First-principles data

compound, space group, case, functional, result, experimental value
K2ReI6, Fm-3m, -, DFT (PBE), energy of formation -0.7 eV/atom, -
Mn2Pt3Ni3, P4mm, -, MACE-MPA-0 (machine-learned potential), shear modulus (Hill average) 95.33 GPa; Young's modulus (Hill average) 248.2 GPa; elastic constant C11 301.3 GPa; elastic constant C12 163.6 GPa; elastic constant C13 166.7 GPa; elastic constant C33 283.9 GPa, -
huebnerite MnWO4, -, ferromagnetic, LDA (VWN)+U, largest spin moment on one atom 4.301 μB, MnWO4 (P2/c): ordered moment = 4.42 μB (for Mn)
BiAsSe4, "Cm, no. 8", -, DFT (PBE), mean distance from the As site to its 6 nearest neighbours 2.862 Å, -
RhCo, "Fd-3m, no. 227", -, DFT (PBEsol), density 10.96 g/cm³; mean distance to the nearest neighbour 2.588 Å; lattice constant a 7.321 Å, -
Ba2InCoO5, "Imma, no. 74", -, DFT (r2SCAN), largest spin moment on one atom 2.790 μB, -
CdI2-type HfS2, -, "(0001) biaxial strain, ε_∥ = -3%, ε_⊥ = 0", DFT (LDA), "energy relative to the unstrained cell 23.15 meV/atom; mean in-plane stress, positive in tension -6.438 GPa", -
TaNb3Si2C6, "P3m1, no. 156", -, DFT (r2SCAN), density of states within about 0.4 eV of the Fermi level 0.341 states/eV per atom, -
W2VN3, "Pmn2_1, no. 31", -, DFT (PBE), density of states within about 0.4 eV of the Fermi level 0.520 states/eV per atom, -
beta-tridymite SiO2, "P6_3/mmc, no. 194", -2.4% (0001) biaxial strain, AM05, calculated smallest direct gap 6.246 eV, "unstrained SiO2 (P42/mnm): optical gap = 8.75 eV (single crystal, 290 K, optical absorption threshold)"
SnGe2Te3, P1, -, DFT (PBE), volume 30 Å³/atom, -
YInGa2O6, P-3m1, -1.5% biaxial strain in the (0001) plane, DFT (LDA), mean electron mass 0.29 m_e, -